Computed values

formula & symmetry & case & functional & remark & result & observed \\
\hline
Nb4CrN5 & No. 87 & (001) surface plane, t_film = 4.3 Å & HSE12s & - & largest spin moment on one atom 3.308 μB & - \\
WMo2Cr & No. 216 & - & PBEsol+SOC & doubtful & largest spin moment on one atom 0.255 μB & - \\
Hf3Cr2C2N3 & No. 160 & - & HISS & - & largest spin moment on one atom 2.672 μB & - \\
trirutile nickel tantalate & - & - & LDA+U & - & largest spin moment on one atom 1.776 μB & ordered moment 1.6 μB (for Ni, 1.5 K, neutron powder diffraction) \\
MgV2Cl6 & No. 12 & - & MS1 & not the ground state & largest spin moment on one atom 2.665 μB & - \\
NiBi2F8 & - & 2D slab & r2SCAN+rVV10 & - & largest spin moment on one atom 1.750 μB & - \\
uranium oxide selenide & No. 129 & - & rMS-RPBEl & - & largest spin moment on one atom 2.041 μB & ordered moment 2.2 μB (for U, 4.2 K) \\
Mg4Sc5Ni & No. 123 & - & PBEsol & doubtful: a missing or small moment may come from starting with too little spin, or none & largest spin moment on one atom 0.037 μB; spin polarisation near the Fermi level 1.91 % & - \\